Computed values

Task: estimate the GGA-PBE result for cubic Ge₇C [P4̄3m, no. 215].
Answer: formation energy 0.30 eV per atom

Q: What does GGA-PBEsol give for MoAg [Pmma]?
A: The formation energy is 0.48 eV per atom.

Q: What does r2SCAN+rVV10 give for tetragonal GeSb₂S₂Te₂ [I4̄m2, no. 119]?
A: The formation energy is -0.02 eV per atom.

Task: estimate the GGA-PBE result for trigonal SnPtS₄ [P3̄m1, no. 164] (remark: doubtful: it includes the strain energy of another functional's geometry).
Answer: formation energy -0.34 eV per atom

Task: estimate the GGA-PBEsol result for Hf3NbO8 [Pm-3m].
Answer: formation energy -3.27 eV per atom

When SiC (phase not stated) is measured, the formation enthalpy is -65.3 kJ/mol (298 K).
Task: estimate the MS2 result for 51R-carborundum (remark: doubtful: it includes the strain energy of another functional's geometry).
Answer: formation energy -0.27 eV per atom

In the lab, LuS (Fm-3m) shows a formation enthalpy of -416.6 kJ/mol, or -2.159 eV/atom (powder, 298 K, Knudsen effusion mass spectrometry with Gibbs-Duhem integration).
Task: estimate the GGA-PBEsol result for LuS [F-43m].
Answer: formation energy -1.49 eV per atom

Task: estimate the SevenNet-0 (machine-learned potential) result for monoclinic SnCSi₂O₈ [C2, no. 5].
Answer: formation energy -1.95 eV per atom

Task: estimate the SevenNet-l3i5 (machine-learned potential) result for trigonal AlB₅N₆ [P31m, no. 157].
Answer: formation energy -1.11 eV per atom

Task: estimate the PET-MAD-S 1.6 (machine-learned potential) result for trigonal Cu₆S₄SeTe [P3m1, no. 156].
Answer: formation energy -0.24 eV per atom

Q: What does LAK give for tetragonal BaPbTi₂O₆ [P4/mmm, no. 123]?
A: The formation energy is -3.05 eV per atom.

Task: estimate the PBEsol+D3 result for orthorhombic ordered InP₀.₅As₀.₅ [Ama2, no. 40] (remark: doubtful: it includes the strain energy of another functional's geometry).
Answer: formation energy -0.20 eV per atom